DFT results

We ran r2SCAN+D4 on C$_4$H$_9$Sb$_7$ [P2$_1$/m] (remark: doubtful: the cells may differ in a second way, such as a distortion that only some of them made, so their differences needn't come from the stated change) and found that its cell volume per atom is 18.6 Å3/atom.

We ran LDA on B$_2$LaRe$_2$ [I4/mmm] and found that its cell volume per atom is 16.5 Å3/atom.

When Ta$_2$Ti$_2$W$_3$ [R$\bar{3}$m] is calculated with rVV10, the cell volume per atom is 17.0 Å3/atom.

When N$_2$Pt [Pa$\bar{3}$] (under biaxial strain of +0.8% in the (001) plane) is calculated with HSE, the cell volume per atom is 9.2 Å3/atom.

When BaGa$_2$Se$_2$Te$_2$ [Cccm] is calculated with WC, the cell volume per atom is 31.6 Å3/atom.

When AlB2-type B$_2$V [P6/mmm] is calculated with TM, the cell volume per atom is 7.7 Å3/atom. In experiments on it, the volume is 7.82 Å³/atom (diffraction).

We ran SevenNet-l3i5 (machine-learned potential) on CoNbRu$_2$ [Pmm2] and found that its cell volume per atom is 14.1 Å3/atom.

When Cu$_3$MnZn$_4$ [P4/mmm] is calculated with MACE-MPA-0 (machine-learned potential), the cell volume per atom is 13.1 Å3/atom.

When Cl$_3$CuMg [R$\bar{3}$] is calculated with GGA-PBEsol, the cell volume per atom is 21.1 Å3/atom.

We ran SevenNet-l3i5 (machine-learned potential) on rocksalt InN (under biaxial strain of -1.6% in the (001) plane) and found that its cell volume per atom is 12.8 Å3/atom. In the lab, unstrained InN (P63mc) shows a volume of 15.39 Å³/atom (diffraction).

When Au$_5$Cu$_3$ [I4mm] is calculated with GGA-PBEsol (remark: doubtful: two programs disagree under PBEsol), the cell volume per atom is 15.0 Å3/atom.

We ran BLYP+D3(BJ) on B$_2$Br$_3$I$_3$ [Pm] and found that its cell volume per atom is 31.0 Å3/atom.

We ran rev-vdW-DF2 on AgF$_6$GaSn [P3] (under biaxial strain of -0.75% in the (0001) plane) and found that its cell volume per atom is 13.6 Å3/atom.

We ran PET-OMat-S (machine-learned potential) on W2RuPt9 [P4/mmm] and found that its cell volume per atom is 15.5 Å3/atom.

When BaS$_3$V [Pm$\bar{3}$m] (at a pressure of 2 GPa) is calculated with r²SCAN (remark: doubtful), the cell volume per atom is 20.9 Å3/atom. In experiments on BaS3V (P63/mmc) at ambient pressure, the volume is 21.97 Å³/atom (diffraction).

When MgPb$_3$Se$_3$Te [Pmm2] is calculated with MACE-MPA-0 (machine-learned potential), the cell volume per atom is 29.4 Å3/atom.

We ran GGA-PBEsol on CoGe$_2$NiSi$_2$ [R3m] and found that its cell volume per atom is 13.7 Å3/atom.

When lacunar spinel GaNb$_4$S$_8$ (at a pressure of 4 GPa) is calculated with r²SCAN, the cell volume per atom is 18.6 Å3/atom. Measurements on GaNb4S8 (F-43m) at ambient pressure find a volume of 19.15 Å³/atom (50 K, diffraction).

We ran PET-MAD-S 1.6+D3(BJ) (machine-learned potential) on Cu$_2$F$_6$Ti [P$\bar{3}$1m] and found that its cell volume per atom is 11.7 Å3/atom.

We ran GGA-PBEsol on AlIn$_2$Se$_4$ [I$\bar{4}$] (under biaxial strain of -1.5% in the (001) plane) and found that its cell volume per atom is 28.1 Å3/atom.

When Al$_4$Ni$_3$Ru [P4/mmm] is calculated with rev-vdW-DF2, the cell volume per atom is 12.3 Å3/atom.

We ran HSE06+D3 on C$_{26}$H$_{16}$O$_2$ [P2$_1$/c] and found that its cell volume per atom is 9.9 Å3/atom. When C26H16O2 (P21/c) is measured, the volume is 10.26 Å³/atom (296 K, diffraction).

When InMnPd$_6$ [P4/mmm] is calculated with MS-B86bl, the cell volume per atom is 15.2 Å3/atom.

When CdO$_2$Sn [Pmn2$_1$] is calculated with SevenNet-0 (machine-learned potential), the cell volume per atom is 16.2 Å3/atom.